Calculated properties

compound  space group  system  method  calculated bandgap energy [eV]  experiment
Li₂CdSnSe₄  No. 121  -  HISS  2.7  Li2CdSnSe4 (orthorhombic): band gap 2.2 eV
ordered Mg₀.₅Zn₀.₅Te  No. 122  -  HSE06  2.7  -
WP2  Cmc21  -1% biaxial strain in the (001) plane  HSE06  0.0  unstrained WP2 (Cmc21): band gap 0 eV (a metal, no gap)
thortveitite-type scandium digermanate  -  +1.5% biaxial strain in the (100) plane, other dimensions held  r2SCAN  4.9  -
Mo₂PtNi  No. 25  on the lattice of Mo2PtAg  HSE06  0.0  -
ordered Mg₀.₂₅Cd₀.₇₅S₀.₂₅Te₀.₇₅  No. 156  -  HSE06  1.6  -
Ga6P2AsSb3  P3m1  +3.6% uniaxial strain along [0001], other dimensions held  HSE06  0.0  -
HfS2  Pbca  -  HSE06  2.1  HfS2 (hexagonal): band gap 2.0 eV (indirect)
Ca₂CdIBr₅  No. 8  +2.4% uniaxial strain along [010], other dimensions held  rVV10  2.3  -
Ba₂MgZnAl  No. 8  -  r²SCAN+SOC  0.0  -
Al3GaAs2Sb2  C2  -  PBEsol  1.0  -
TaTe₂H  No. 160  -  SCAN  1.4  -
ordered Al₀.₆Ga₀.₂In₀.₂N  No. 44  -  HSE06  3.5  -
indium monoantimonide  No. 87  -  PBEsol  0.0  InSb (sphalerite, F-43m): band gap 0.17 eV (300 K, direct)
Mg₂ZnY₂Mn  No. 107  -  HSE06  0.0  -
SrTiPt2Al  I-4m2  -  HSE06  0.0  -
NiAs-type titanium(II) selenide  No. 194  +1% biaxial strain in the (11-20) plane  HISS  0.0  -
In2Ga2PSbAsN  Pm  -  PBEsol  0.0  -
Hf₂PtSe₃Te₃  No. 8  -3% uniaxial strain along [010]  r²SCAN+D3(BJ)  0.3  -
CsCuPo  P4/nmm  -  rVV10  0.0  -
BaPtZn2Si  I4mm  on the lattice of BaPtZn2Ge  HSE06  0.0  -
RbH  Pm-3m  -  HSE06  3.3  RbH (Fm-3m): optical gap 4.91 eV (at an unstated temperature, by optical transmission)
SnPbO₃  No. 146  -  B3LYP+SOC  3.1  SnPbO3 (Fd-3m): band gap 2.8 eV (powder, UV-vis diffuse reflectance)
Ga2Al2N3P  P3m1  +1.6% biaxial strain in the (0001) plane, other dimensions held  HSE06  0.0  -
Ba₄SbTe₂I  No. 139  -  PBEsol  0.5  -
ordered Cs₀.₅Na₀.₅MgAs  No. 99  -  HSE06  1.4  -
CdAl₂Te₄  No. 111  -  B3LYP  2.5  -
CsCaIrH6  F-43m  -  HSE06  4.2  -
ScZn3  Fm-3m  -  LDA  0.0  -
GaPSiSe  P3m1  -  PBEsol+D3(BJ)  0.0  -
InAuSn  No. 216  -  WC  0.0  -
ordered WSi₀.₂₅Ge₁.₇₅  No. 44  -  PBEsol  0.0  -